Simulation summary

## NaSn3 (space group No. 221)
DFT-r2SCAN results
remark: doubtful
DOS within ~0.2 eV of EF: 0.424 states/eV per atom
⟨vF⟩: 7.500 10⁵ m/s

## rock-salt zinc(II) oxide (space group No. 225)
PBE+D3(BJ) results
remark: doubtful
bulk modulus B: 176 GPa
experiment: bulk modulus = 202.5 GPa (powder, 300 K, high-pressure X-ray diffraction)

## ordered AlSe0.5S0.5 (space group No. 160)
DFT-PBE results
average electron effective mass: 0.49 m₀

## BaSrHfSnO6 (space group Pmmm)
r2SCAN+SOC results
calculated minimum direct energy gap: 4.360 eV

## BaSrZr2O6 (space group P4/mmm)
RPBE results
remark: doubtful
hole effective mass (harmonic mean over directions): 1.276 m₀

## sodium octafluoroprotactinate(V) (Na3PaF8) (space group No. 139), under uniaxial strain of -1.2% in the [001] direction
DFT-r2SCAN results
wavenumber of the lowest-lying optical phonon at the Brillouin zone centre (negative if imaginary): 62.06 cm^-1
one-third of the trace of the high-frequency dielectric tensor: 2.200
isotropically averaged refractive index n(λ → ∞): 1.483
ne − no: -0.012

## ordered Zn0.5Hg0.5S0.5Se0.5 (space group No. 156), at a pressure of 0.5 GPa
DFT-r2SCAN results
volume per atom: 24 Å³ per atom

## In4SbBi3 (space group Amm2), +0.8% uniaxial strain along [010]
SevenNet-l3i5 (machine-learned potential) results
volume per atom: 31 Å³ per atom